DFT results

## Ni6Zn2N (space group Fm-3m, No. 225)
PBEsol results
formation energy from the elements: -0.2 eV/atom

## Ba3RaF8 (space group Pm-3m, No. 221)
r²SCAN results
average electron effective mass: 0.50 mₑ

## La3Sb2S (space group P-3m1, No. 164)
r²SCAN results
ρ × λ parallel to the c axis: 50.75 10⁻¹⁶ Ω m²

## Cu2ZnHfSe4 (space group I-42m, No. 121)
r2SCAN+SOC results
calculated energy band gap: 1.2 eV

## two-layer pseudowollastonite (calcium metasilicate), -1% (001) biaxial strain
rigid-ion Morse (force field) results
cell volume per atom: 13 A^3/atom
experimental value: unstrained CaSiO3 (C2/c): volume 13.27 Å³/atom (diffraction)

## Mg2BiSbO6 (space group R-3, No. 148)
r2SCAN+D3(BJ) results
remark: without LO-TO splitting
highest-frequency Γ mode without LO–TO splitting: 672 cm⁻¹

## Ti2WAl (space group P4/mmm, No. 123)
r²SCAN results
density of states within about 0.4 eV of the Fermi energy: 0.604 states/eV per atom

## Ti3RhAl3Sn2 (space group P-62m)
r²SCAN results
remark: doubtful
phonon contribution to the basal-plane electrical resistivity at 300 K: 259.6 uOhm cm
phonon-induced electrical resistivity in the c direction at 300 K: 514.9 uOhm cm
total EPC strength λ: 3.124
conduction-electron mean free path at 300 K: 0.793 nm